Simulation summary

RPBE run on otavite (CdCO3) [R-3c], +4.5% biaxial strain parallel to (0001) finished: electron effective mass = 0.53 electron masses
DFT-PBE run on TaWS4, sheet finished: work function = 5.80 eV
HSE06@PBE run on nordenskiöldine (CaB2SnO6) finished: computed smallest direct gap = 5.805 eV
EAM (force field) run on WMo6 [Fmmm], +2.25% biaxial strain parallel to (001) finished: volume = 16.1 Å³ per atom
LAK run on Li2VSe2 [P-4m2], spins antiparallel between neighbouring (110) planes finished: density of states within about 0.4 eV of the Fermi level = 0.496 states/eV per atom, largest spin moment on one atom = 2.246 μB
DFT-PBEsol run on B4P2AsSb [Pmm2] finished: volume = 13.5 Å³ per atom
CHGNet 0.3.0 (machine-learned potential) run on FeSi-type RuSi [P213] finished: volume = 13.1 Å³ per atom
DFT-PBE run on AlGaF6 [R-3], +0.75% biaxial strain in the (0001) plane finished: static dielectric constant = 5.8
DFT-PBEsol run on BaHfNCl [R3m] finished: volume = 19.2 Å³ per atom
DFT (LDA) run on α-GeTe [R3m] finished: computed band gap = 0.39 eV; vs measured: band gap = 0.6 eV (distorted rock salt)
DFT-PBE run on stannite Cu2MnSnS4 [I-42m], +1.5% uniaxial strain along [100] finished: volume = 20.8 Å³ per atom
PBE+D3 run on zinc-blende AlP [F-43m], +2.25% shear strain between [110] and [001] finished: hole mass (harmonic mean over directions) = 0.370 m_e
DFT-PBE run on HfWTi3C5 [R3m], -0.5% biaxial strain parallel to (0001) finished: lattice constant a = 3.099 Å, lattice constant c = 38.31 Å, density = 8.851 g/cm³, mean distance to the nearest neighbour = 2.185 Å, shortest distance from C to its first shell of neighbours = 2.172 Å, longest distance from C to its first shell of neighbours = 2.286 Å
DFT-r2SCAN run on LaAgO3 [Pm-3m] finished: volume = 13.4 Å³ per atom
DFT-PBE run on Al2NP [P3m1], +1.2% biaxial strain parallel to (0001) (remark: without LO-TO splitting) finished: highest zone-center phonon = 621 cm⁻¹
DFT-r2SCAN run on LiCoAl2 [Fm-3m] (remark: without LO-TO splitting) finished: highest zone-center phonon = 504 cm⁻¹